Benchmark for C5H6ClN3O2 (P-1)

Volume. In the lab it is 10.45 Å³/atom (100 K, diffraction). Calculations give 9.87 Å³/atom with r2SCAN+rVV10.